DFT results

crystal	space group	theory	remark	result	expt.
HfGeS3	P21/m	r2SCAN+rVV10	-	mean atomic volume 22.3 Å3/atom	-
SrRu2O6	P-31m	r2SCAN	-	bulk elastic modulus 104 GPa	-
NaAlGeO4	P2/m	r2SCAN+rVV10	-	elastic shear modulus 47.5 GPa; Young's modulus 122 GPa	-
NaClO4	I-42m	r2SCAN	-	mean atomic volume 13.1 Å3/atom	NaClO4 (Cmcm): volume 13.58 Å³/atom (diffraction)
Pb7Mn2O11	R3	r2SCAN+U	-	heat of formation -1.22 eV atom⁻¹	-
Sc2Zr3Sb3	P63/mcm	r2SCAN	-	ρ 6.77 g cm⁻³; energy relative to competing phases 66 meV atom⁻¹; cohesive energy per atom 4.89 eV atom⁻¹; N(EF) 0.82 per eV per atom	-
NiMnCrO4	Imma	r2SCAN+U	the magnetic order is undecided	maximum atomic magnetic moment μ_max 3.33 Bohr magnetons; volume magnetization μ0M 0.32 T; modulus of the electron spin polarization P(EF) 100 %; energy gain of the FM state over the most stable alternative spin configuration -51.4 meV per magnetic atom	-
Cs2PbVI6	P21/c	PBE	-	maximum atomic magnetic moment μ_max 2.64 Bohr magnetons; volume magnetization μ0M 0.08 T; energy gain of the FM state over the most stable alternative spin configuration 0.5 meV per magnetic atom	-